First-principles data

Calculations on BaMg2Cd4 (I4/mmm) with DFT-r2SCAN yield a rigidity modulus of 24 GPa and a Young's modulus of elasticity of 61 GPa.
With AMSET without the carriers' screening of phonons (r2SCAN's bands fitted to HSE06's, with spin-orbit coupling), we obtain for hexagonal molybdenum ditelluride an AMSET-calculated electron mobility μe at 600 K of 207 cm²/Vs, a peak n-type thermoelectric power factor S²σ at 600 K from AMSET of 115.0 μW/(cm K²), an AMSET-predicted Seebeck coefficient α at 600 K for 10¹⁹ cm⁻³ electron doping of -478 μV K⁻¹, a maximum figure of merit zT under electron doping at 600 K using an assumed lattice thermal conductivity of 2.90, a second-best-axis μn at 600 K computed with AMSET of 209 cm²/Vs and a Fröhlich scattering rate for electrons in the pristine material at 600 K of 12.3 per ps.
With r2SCAN+U, we obtain for the (010) surface plane of chromium niobate (P2/c) an E_surf of 1.45 J m⁻².
Calculations on Li₂Ti₃Pd₂AuIn₃ (P3m1) with HSEsol (remark: with spin-orbit coupling) yield a signed distance to the hull of all other phases (positive above) of 41 meV per atom.
With PBEsol, with the gap widened to HSE06's, we obtain for ZnBe3Se4 (P-43m) (carriers: holes) an ε∞ (scissor-corrected to the HSE06 gap) of 5.7 and a static dielectric constant ε0 with a scissor correction to the HSE06 gap of 7.9.
Calculations on In(TeO₃)F (Pnma) with DD-r2SCANH with spin-orbit coupling yield a calculated VBM–CBM gap of 5.77 eV.
Calculations on ZnNi₂O₄ (I4₁/a) (temperature: 300) with Boltzmann equation in r2SCAN+U (remark: without scattering by spins) yield a directionally averaged κL at 300 K (BTE, r2SCAN+U) of 21.62 W/(m K), a smallest principal value of the lattice thermal conductivity tensor at 300 K from the Boltzmann transport equation with r²SCAN+U of 20.77 W/(m K) and a lattice thermal conductivity anisotropy κ_max/κ_min at 300 K (r2SCAN+U, BTE) of 1.12.
With DFT-HSE06, we obtain for ordered Cd₀.₅Zn₀.₅GeAs₀.₅P₁.₅ (P1) a calculated VBM–CBM gap of 1.60 eV.
With Boltzmann equation in PET-MAD, on a structure that the potential relaxed and DFT didn't, we obtain for CuMgO2 (C2/m) (temperature: 300) an average lattice thermal conductivity at 300 K from the Boltzmann transport equation with a machine-learned potential of 15.51 W/(m K), a lattice thermal conductivity (LTC) along the highest-LTC direction, MLFF-based BTE, 300 K of 17.99 W/(m K), a smallest principal value of the MLIP-based BTE lattice thermal conductivity tensor at 300 K of 11.45 W/(m K), a κL,max/κL,min at 300 K (MLIP, BTE) of 1.57, a direction-averaged LTC in the isotopically pure limit at 300 K (MLP-based phonon BTE) of 15.82 W/(m K) and an average fractional linewidth Γ/ω at T = 300 K from the phonon BTE with an ML potential of 2.07 %.
With r2SCAN+rVV10, we obtain for Ag₂ZnGeTe₄ (I4̄) a mean atomic volume of 30.0 Å3/atom.
Calculations on antiperovskite Ca₃SnO (Pm3̄m) with DFT-r2SCAN yield a mean atomic volume of 22.3 Å3/atom. Experiment gives it a volume of 22.59 Å³/atom (diffraction).
Calculations on Se₅S (P2/c) with DFT-r2SCAN yield a density ρ of 3.91 g/cm^3, a signed distance to the hull of all other phases (positive above) of 31 meV per atom and an E_coh of 2.57 eV per atom.
With r2SCAN+rVV10, we obtain for Sr₃SnI₂ (C2/m) a rigidity modulus of 13 GPa and a Young's modulus of elasticity of 31 GPa.
With r2SCAN+rVV10, we obtain for InGe₂O₆ (P3̄1m) a net magnetic moment μ of 0.00 μB per atom.
With r2SCAN+rVV10, harmonic, we obtain for AuIn3Te5 (R3) (element: Au) a one-dimensional root-mean-square displacement of gold at 298 K from r2SCAN of 0.184 Å.
Calculations on Tb₄CuAl₁₂ (Im3̄m) with isotropic Eliashberg theory in r2SCAN yield a superconducting critical temperature Tc from the isotropic Eliashberg equations of 0.0 K.